At the DFT (PBE) level, cubic perovskite BaTiO$_3$ ((001) plane strained biaxially by +3%, remaining dimensions unchanged) shows a total energy per atom referenced to zero strain of 24.89 meV/atom and an average of the two in-plane principal stresses (tension taken as positive) of 9.656 GPa. According to DFT (PBEsol), CsKBrI (P4mm) (+1% biaxial strain in the (100) plane) has a calculated band gap E$_g$ of 3.92 eV. According to rev-vdW-DF2, rhombohedral GeBi$_2$Te$_4$ (R-3m) has a volume per atom of 32.5 Å3/atom. As measured, GeBi2Te4 (R-3m) has a volume of 29.61 Å³/atom (diffraction). According to DFT (PBE), hexagonal CoCu (P-6m2) has an elastic stiffness constant C$_{12}$ of 150.3 GPa, an elastic stiffness constant C$_{13}$ of 85.71 GPa, an elastic stiffness constant C$_{33}$ of 279.5 GPa, an elastic stiffness constant C$_{44}$ of 45.05 GPa, a largest atomic spin magnetic moment of 1.608 Bohr magnetons and an isotropically averaged Drude plasma energy of 6.379 eV. At the DFT (PBEsol) level, tetragonal ordered Sn$_{0.0625}$Ge$_{0.0625}$Si$_{0.875}$ (P-42m) shows a volume per atom of 21.0 Å3/atom. According to DFT (PBE), hexagonal Er$_2$NiAs$_2$ (P6$_3$/mmc) has a heat of formation of -1.23 eV atom⁻¹. At the DFT (PBEsol) level, trigonal Cd$_2$MgF$_6$ (P-3m1) shows a Voigt–Reuss–Hill shear modulus of 27.85 GPa, a polycrystalline Young's modulus (Hill) of 76.90 GPa, an elastic stiffness constant C$_{11}$ of 136.1 GPa, an elastic stiffness constant C$_{12}$ of 88.31 GPa and an elastic stiffness constant C$_{13}$ of 93.97 GPa. According to DFT (PBEsol), a sheet of HfZrSn$_2$Se$_8$ (uniaxial strain of -2.4% parallel to the shortest primitive vector) (remark: doubtful) has a total energy per atom referenced to zero strain of 2.760 meV/atom. According to DFT (PBEsol), trigonal TiOsSb (P31m) has a density of 11.18 g/cc, an average nearest-neighbor distance of 2.548 Å, an a-axis length of 6.556 Å, a c-axis length of 4.309 Å and an average of the 9 shortest interatomic distances from the Sb site of 2.804 Å. At the vdW-DF-C09 level, FeSi-type RuSi (P213) shows a calculated band gap E$_g$ of 0.23 eV. In experiments on it, the band gap is 0.31 eV (activated resistivity). At the PBE+D3(BJ) level, ZrReS3Te (P3m1) shows a density of states within about 0.2 eV of the Fermi energy of 0.881 states/eV per atom. At the PET-OMat-S (machine-learned potential) level, trigonal LaBiS$_3$ (P3m1) (in the unit cell of LaYS$_3$) (remark: without LO-TO splitting) shows an ω$_{max}$(Γ) of 256 cm-1. At the PET-OMAD-S (machine-learned potential) level, hexagonal TiHfSi (P6$_3$/mmc) (+1.2% (0001) biaxial strain) shows a minimum optical phonon frequency ω$_{min}$ at the Γ point (imaginary modes negative) of 108.8 cm-1. At the DFT (PBEsol) level, hexagonal TiSiO$_4$ (P6$_3$mc) (+1% (0001) biaxial strain) shows a calculated minimum vertical band gap of 4.046 eV. According to hybrid DFT (HSE06), Zn2AsBr (R3m) (+2.25% uniaxial deformation along [11-20], cell otherwise fixed) (remark: doubtful: the step to a band edge, which was taken from another method's bands, may not hold here) has a calculated band gap E$_g$ of 0.00 eV. At the PET-OMat-S (machine-learned potential) level, MnFeCoGe (F-43m) shows a volume per atom of 11.5 Å3/atom. According to DFT (PBEsol), half-Heusler ErNiSb (F-43m) (-2.25% biaxial strain in the (001) plane) (remark: doubtful) has a density of states within about 0.2 eV of the Fermi energy of 2.578 states/eV per atom and a total energy per atom referenced to zero strain of 14.12 meV/atom. At the DFT (PBE) level, tetragonal Pb$_3$Zr$_2$O$_7$ (I4/mmm) shows a calculated minimum vertical band gap of 2.030 eV. According to SevenNet-l3i5 (machine-learned potential), trigonal CrMoN$_2$ (P-3m1) has a volume per atom of 9.5 Å3/atom. At the DFT (PBEsol) level, MoNi3 (Pmmn) shows a density of states within about 0.2 eV of the Fermi energy of 0.791 states/eV per atom. At the PET-MAD-S 1.6 (machine-learned potential) level, R8 Si (+1% (0001) biaxial strain) shows a volume per atom of 18.4 Å3/atom. In experiments on unstrained Si (Fd-3m), the volume is 20.02 Å³/atom (diffraction). According to DFT (r2SCAN), tetragonal Tl$_2$Sn$_2$H$_5$Br (P4/mmm) (pressure: 1 GPa) has a volume per atom of 19.7 Å3/atom. According to DFT (PBEsol), tetragonal Si$_2$CGe (I-42d) ((100) plane strained biaxially by +1.5%, remaining dimensions unchanged) has a total energy per atom referenced to zero strain of 5.889 meV/atom and an average of the two in-plane principal stresses (tension taken as positive) of 4.402 GPa. According to SevenNet-l3i5 (machine-learned potential), LiAlTi2O6 (Pmm2) has a minimum optical phonon frequency ω$_{min}$ at the Γ point (imaginary modes negative) of -43.66 cm-1. At the DFT (PBE) level, tetragonal Pd$_2$Si (I4/mmm) shows a volume per atom of 15.7 Å3/atom. Measurements on Pd2Si (P-62m) find a volume of 13.94 Å³/atom (diffraction). According to PET-OMAD-S+D3(BJ) (machine-learned potential), CdI2-type SiS2 (P-3m1) has a volume per atom of 16.7 Å3/atom. Experiment gives SiS2 (I-42d) a volume of 21.34 Å³/atom (diffraction). At the DFT (r2SCAN) level, tetragonal SnTi$_3$O$_8$ (P-4) (remark: doubtful: it includes the strain energy of another functional's geometry) shows a heat of formation of -2.77 eV atom⁻¹. At the SevenNet-0 (machine-learned potential) level, tetragonal Ba$_2$SbF (P4/mmm) shows a minimum optical phonon frequency ω$_{min}$ at the Γ point (imaginary modes negative) of 31.67 cm-1. According to HSE06@PBE, orthorhombic InAlPSb (Pmm2) (uniaxially strained by +2.25% along [100]) has a calculated minimum vertical band gap of 0.990 eV. According to mBJ, orthorhombic B$_2$NP (Pmm2) (pressure: 0.5 GPa) has a hole eff. mass (directional harmonic avg.) of 0.554 m0. At the SevenNet-l3i5 (machine-learned potential) level, tetragonal Ba$_2$HfCrO$_6$ (P4/mmm) shows a bulk modulus of 154 GPa. According to DFT (r2SCAN), rhombohedral AgCu$_2$Al (R-3m) (pressure: 4.5 GPa) has an a-axis length of 4.205 Å, a c-axis length of 20.72 Å, a density of 8.227 g/cc, an average nearest-neighbor distance of 2.510 Å and an average of the 14 shortest interatomic distances from the Al site of 2.755 Å.